Task: estimate the LDA result for cubic TiBr2 [No. 225].
Answer: calculated E_g 0.49 eV

Task: estimate the PBE result for rutile SnO2 [P42/mnm] (started as rutile).
Answer: calculated E_g 0.78 eV
Experiment gives SnO2 (P42/mnm) a band gap of 3.5 eV (rutile).

Task: estimate the PBE0@PBE result for fluorite CdF2 [Fm-3m] (at 9 GPa).
Answer: calculated E_g 6.16 eV
As measured, CdF2 (Fm-3m) at ambient pressure has a band gap of 7.8 eV (an indirect gap, at an unstated temperature).

Q: What does PBEsol give for CaF2-type CoSi2 (uniaxial strain ε = +1% along [110])?
A: The calculated E_g is 0.00 eV.

Q: What does LDA give for GaAlN2 [R-3m] (+1.6% uniaxial strain along [0001])?
A: The calculated E_g is 2.00 eV.

Q: What does GW (G₀W₀@PBE) give for trigonal CaTa2O6 [No. 162]?
A: The calculated E_g is 5.95 eV.
As measured, CaTa2O6 (phase not stated) has a band gap of 4.0 eV.

Q: What does HSE06@PBE give for 3C-AlN?
A: The calculated E_g is 4.62 eV.
As measured, AlN (F-43m) has a band gap of 5.34 eV (zincblende).

Task: estimate the LAK result for tetragonal MgZnTe2 [No. 115] (-4.5% (001) biaxial strain).
Answer: calculated E_g 2.28 eV

Q: What does PBE give for CaPb [P4/mmm]?
A: The calculated E_g is 0.00 eV.

Q: What does HSE06@PBE give for wurtzite SiC?
A: The calculated E_g is 3.20 eV.
When SiC (P63mc) is measured, the band gap is 3.2 eV (2H).

Q: What does PBEsol give for trigonal YScGaN3 [No. 156]?
A: The calculated E_g is 0.72 eV.

Q: What does PBE0@PBE give for chalcopyrite-type LiPN2 (under 15 GPa)?
A: The calculated E_g is 5.68 eV.

Q: What does MS2 give for cubic ZrN?
A: The calculated E_g is 0.00 eV.
In experiments on it, the band gap is 0 eV (a metal, no gap).

Q: What does PBE give for CuAl3 [Pm-3m]?
A: The calculated E_g is 0.00 eV.

Q: What does PBEsol give for tetragonal Na2In [No. 140]?
A: The calculated E_g is 0.00 eV.

Task: estimate the HSEsol result for cubic YNiSb [No. 216].
Answer: calculated E_g 0.47 eV